Calculated properties

compound, symmetry, case, functional, cell volume per atom [Å^3/atom], observed
AlB₂N₃, No. 156, -, PBEsol+D3, 7, -
In₃AlAs₃N, No. 160, -, DFT-LDA, 23, -
LiTlGeF₆, No. 149, -, r2SCAN meta-GGA, 15, -
Zr3AlC, Pm-3m, -, MS2, 18, -
ordered Cd₀.₄Zn₀.₆S₀.₆Se₀.₄, No. 44, +2% biaxial strain in the (010) plane, MACE-MPA-0+D3(BJ) (machine-learned potential), 24, -
Ba₄Pd₂CuAuP₄, No. 44, -, HSE06 hybrid DFT, 24, -
In3GaAsP3, Pm, -, DFT (PBEsol), 25, -
ordered In₀.₈Al₀.₂P₀.₂As₀.₈, No. 160, -, DFT (PBEsol), 26, -
ZrCuSi₂, No. 129, -, DFT-LDA, 15, -
ordered BeBr₁.₅I₀.₅, No. 8, -, PET-MAD-S 1.6+D3(BJ) (machine-learned potential), 29, -
Pb₃SeTe₂, No. 164, -, PET-MAD-S 1.6 (machine-learned potential), 33, -
CaMg₂Sb₂, No. 164, +3% biaxial strain in the (0001) plane, DFT-LDA, 28, unstrained CaMg2Sb2 (P-3m1): volume 28.51 Å³/atom (diffraction)